First-principles data

| Crystal | Space group | Case | expt. | Method | Remark | Result |
|---|---|---|---|---|---|---|
| ordered Cd$_{0.8}$Hg$_{0.2}$S$_{0.8}$Se$_{0.2}$ | R3m | - | - | HSE06 | - | calculated minimum direct energy gap 1.350 eV |
| Hf$_2$ZrTaN$_4$ | Pmm2 | - | - | PBEsol | without LO-TO splitting | maximum zone-center phonon frequency (no LO-TO splitting) 668 cm^-1 |
| Mo$_5$IrAl$_2$ | P$\bar{4}$m2 | - | - | LDA | - | DOS near E$_F$ (about ±0.2 eV) 0.646 states/eV per atom |
| MgPb$_2$SnTe$_4$ | C2/m | - | - | HSE06 | - | calculated minimum direct energy gap 1.003 eV |
| Ta$_2$NbAsB$_2$ | Amm2 | - | - | PET-OMAD-S (machine-learned potential) | doubtful: the cell is unstable against strain in DFT | bulk elastic modulus 200 GPa |
| Zn$_2$GaPN$_4$ | I$\bar{4}$ | +3% (001) biaxial strain | - | HSE06 | - | calculated VBM–CBM gap 3.63 eV |
| Ta3AlB8 | P6/mmm | - | - | PBEsol | - | DOS near E$_F$ (about ±0.4 eV) 0.234 states/eV per atom |
| Hf2TiS6 | P-3m1 | - | - | rev-vdW-DF2 | - | formation enthalpy -1.71 eV atom⁻¹ |
| CoPdAgIn | Pmmm | strained +4.5% in shear between [001] and [010] | - | HISS | - | DOS near E$_F$ (about ±0.2 eV) 0.283 states/eV per atom; spin polarization near the Fermi level -1.78 %; largest on-site spin moment 2.013 μ_B; E$_{strain}$ 5.043 meV/atom; shear stress 2.273 GPa |
| MnFeB$_2$ | Amm2 | +3% (001) biaxial strain | - | HISS | - | DOS near E$_F$ (about ±0.2 eV) 0.219 states/eV per atom; spin polarization near the Fermi level 9.94 %; largest on-site spin moment 3.540 μ_B; E$_{strain}$ 14.92 meV/atom; average in-plane normal stress (+ tensile, − compressive) 8.383 GPa |
| BaRhPO$_6$ | P312 | - | - | LDA+SOC | - | magnetic moment 0.00 Bohr magnetons per atom |
| dicobalt boride | I4/mcm | +1.6% (001) biaxial strain | unstrained Co2B (CuAl2 type (C16), I4/mcm): a = 5.01, c = 4.21 Å; unstrained Co2B (I4/mcm): density = 8.048 g/cm³ (X-ray) | r2SCAN | - | unit cell dimension a 4.999 angstrom; c lattice constant 4.192 angstrom; mass density 8.160 g/cm3; mean nearest-neighbour distance 2.123 angstrom; min. Co–1NN distance 2.136 angstrom; distance from cobalt to the furthest atom in its first coordination sphere 2.681 angstrom |
| ordered HgS$_{0.5}$Se$_{0.5}$ | I$\bar{4}$2d | - | - | PET-OMat-S (machine-learned potential) | - | formation enthalpy -0.16 eV atom⁻¹ |
| CdScAsSe | R3m | - | - | TPSS | - | cell volume per atom 29.0 Å³/atom |
| 1T-tin diselenide | P$\bar{3}$m1 | uniaxial strain ε = +1.5% along [1$\bar{1}$00] | - | rVV10 | - | E$_{strain}$ 1.401 meV/atom; stress along the uniaxial loading direction (positive for tension) 1.100 GPa |
| AlSCl | P3m1 | +1% uniaxial strain along [1-100] | - | r²SCAN+D3(BJ) | - | calculated minimum direct energy gap 4.497 eV |
| Ta$_4$NbMo$_7$ | I4/mmm | - | - | r2SCAN | doubtful | enthalpy of mixing ΔH$_{mix}$ from the P4/mmm end members TaMo$_2$ and TaNb$_2$ -33.78 meV/atom |
| K$_3$AgC$_4$N$_4$ | R3c | - | - | PET-OMat-S (machine-learned potential) | - | formation enthalpy -0.24 eV atom⁻¹ |
| MnRh2Al3 | P4/mmm | +2% biaxial strain in the (110) plane | - | TPSS | - | DOS near E$_F$ (about ±0.2 eV) 0.310 states/eV per atom; spin polarization near the Fermi level -3.35 %; largest on-site spin moment 2.510 μ_B |
| CsCl-type VRu | - | -2% (111) biaxial strain | unstrained VRu (Pm-3m): a = 2.99 Å (diffraction) | r2SCAN | - | unit cell dimension a 2.968 angstrom; mass density 9.664 g/cm3; mean nearest-neighbour distance 2.547 angstrom; min. V–1NN distance 2.547 angstrom; distance from vanadium to the furthest atom in its first coordination sphere 2.641 angstrom; strain perpendicular to the (111) plane 2.130 % |
| TiRhCuGa | F$\bar{4}$3m | +1.2% (111) biaxial strain | - | PBEsol | - | cell volume per atom 13.8 Å³/atom |
| Ta$_5$C$_2$Ge$_2$Sn | R3m | - | - | r²SCAN+SOC | - | formation enthalpy 0.24 eV atom⁻¹ |
| BaIn$_2$Te$_4$ | Cccm | - | - | WC | doubtful: it includes the strain energy of another functional's geometry | formation enthalpy -0.77 eV atom⁻¹ |
| MgW$_4$AlC$_2$ | P$\bar{6}$m2 | - | - | PBEsol | - | bulk elastic modulus 193 GPa |